{"formula": "orthorhombic FeMn2PtNi4", "sg": "Pmmm", "xc": "DFT-PBEsol", "remark": "not the ground state; doubtful: it relaxed to a cell whose proportions differ from the given one's by over 8%", "calculated electronic band gap [eV]": 0.0}
{"formula": "tetragonal Pb2SnSiAs4", "sg": "I-42m", "xc": "hybrid DFT (HSE06)", "calculated electronic band gap [eV]": 0.0}
{"formula": "monoclinic Au2N2C2SO", "sg": "Pm", "xc": "HSE06+D3(BJ)", "calculated electronic band gap [eV]": 2.7}
{"formula": "trigonal Na2HfF6 (sodium hexafluorohafnate)", "sg": "P-31m", "xc": "DFT (r2SCAN)", "calculated electronic band gap [eV]": 8.3}
{"formula": "tetragonal WNi2Si2", "sg": "I4/mmm", "case": "constrained to the NbNi2Si2 lattice", "xc": "DFT-PBEsol", "calculated electronic band gap [eV]": 0.0}
{"formula": "triclinic C9H4Cl3IO", "sg": "P-1", "case": "under 3 GPa pressure", "xc": "MN15", "calculated electronic band gap [eV]": 5.9}
{"formula": "orthorhombic Ce2PdPt5Al4", "sg": "Cmmm", "xc": "DFT (r2SCAN)", "calculated electronic band gap [eV]": 0.0}
{"formula": "monoclinic MoIrNi", "sg": "P2_1/m", "case": "(001) plane strained biaxially by -1.5%", "xc": "HSEsol", "calculated electronic band gap [eV]": 0.0}
{"formula": "rhombohedral Nb2CSe2", "sg": "R-3m", "case": "initial structure: R-3m", "xc": "vdW-DF3-opt2", "calculated electronic band gap [eV]": 0.0}
{"formula": "CuInOTe", "sg": "P4/nmm", "xc": "mTASK", "calculated electronic band gap [eV]": 0.0}
{"formula": "tetragonal CsRbMg2Bi2", "sg": "P4mm", "xc": "GW (G0W0 from HSE06)", "calculated electronic band gap [eV]": 1.3}
{"formula": "tetragonal LaCoGe", "sg": "P4/nmm", "case": "(001) plane strained biaxially by -0.75%", "xc": "hybrid DFT (HSE06)", "calculated electronic band gap [eV]": 0.0}
{"formula": "tetragonal Sc2FeTl4Sn2", "sg": "I4/mmm", "case": "constrained to the Sc2FeAl4Sn2 lattice", "xc": "hybrid DFT (HSE06)", "calculated electronic band gap [eV]": 0.0}
{"formula": "triclinic C4N5Se3", "sg": "P-1", "case": "under 4.5 GPa pressure", "xc": "HSE06+D3(BJ)", "calculated electronic band gap [eV]": 0.0}
{"formula": "triclinic SrAg2GeS2Se2", "sg": "P1", "case": "(010) plane strained biaxially by -2%", "xc": "GW (G0W0 from HSE06)", "calculated electronic band gap [eV]": 1.4}
{"formula": "orthorhombic BaAg2Pd", "sg": "Cmcm", "xc": "hybrid DFT (HSE06)", "calculated electronic band gap [eV]": 0.0}
{"formula": "Pd2PtCo5", "sg": "Cmmm", "xc": "PBEsol+DMFT", "calculated electronic band gap [eV]": 0.0}
{"formula": "orthorhombic HfZr2PtAu2Al3", "sg": "Amm2", "case": "(001) biaxial strain, ε∥ = -4.5%, ε⊥ = 0", "xc": "DFT (r2SCAN)", "calculated electronic band gap [eV]": 0.0}
{"formula": "ZrP2O6H2", "sg": "P-3m1", "case": "-1.6% biaxial strain in the (0001) plane", "xc": "rev-vdW-DF2", "calculated electronic band gap [eV]": 4.5}
{"formula": "Y3Pd2In3", "sg": "P-62m", "case": "-0.8% biaxial strain in the (0001) plane", "xc": "HSEsol", "calculated electronic band gap [eV]": 0.0}
{"formula": "chalcopyrite zinc silicon arsenide", "case": "(110) plane strained biaxially by -3.6%", "xc": "TASK", "calculated electronic band gap [eV]": 1.4, "experiment": "unstrained ZnSiAs2 (I-42d): band gap 1.74 eV (experimental pseudodirect gap quoted from Landolt-Börnstein)"}
{"formula": "Ni2CuZn", "sg": "Fm-3m", "xc": "DFT (LDA)", "calculated electronic band gap [eV]": 0.0}
{"formula": "Cl", "sg": "I-43m", "xc": "GLLB-SC", "calculated electronic band gap [eV]": 4.2}
{"formula": "triclinic C14H14N4O6", "sg": "P-1", "case": "under 2 GPa pressure", "xc": "DD-RSH-CAM", "calculated electronic band gap [eV]": 5.5}
{"formula": "rhombohedral LiIrSi2O6", "sg": "R3", "xc": "hybrid DFT (HSE06)", "calculated electronic band gap [eV]": 4.5}
{"formula": "orthorhombic LaLu2TaO7", "sg": "Cmcm", "xc": "r2SCAN0", "calculated electronic band gap [eV]": 6.2}
{"formula": "TaSn2SSe5", "sg": "P3m1", "case": "-2.25% biaxial strain in the (0001) plane, other dimensions held", "xc": "HSE06+D3(BJ)", "calculated electronic band gap [eV]": 0.0}
{"formula": "orthorhombic GeBi2S2Te2", "sg": "Pmm2", "case": "under 2 GPa pressure", "xc": "OFR2", "calculated electronic band gap [eV]": 0.0}
{"formula": "Ti2ScN", "sg": "R-3m", "case": "on the lattice of Ti2GaN", "xc": "DFT (r2SCAN)", "calculated electronic band gap [eV]": 0.0}
{"formula": "monoclinic Ag2CdGeSSe3", "sg": "Cm", "xc": "CAM-B3LYP", "calculated electronic band gap [eV]": 3.5}
{"formula": "rhombohedral NaCl (sodium chloride)", "sg": "R3m", "xc": "DFT (LDA)", "calculated electronic band gap [eV]": 4.5, "experiment": "NaCl (Fm-3m): band gap 8.5 eV"}
{"formula": "trigonal AgScPt2Ga2", "sg": "P-3m1", "xc": "DFT (r2SCAN)", "calculated electronic band gap [eV]": 0.0}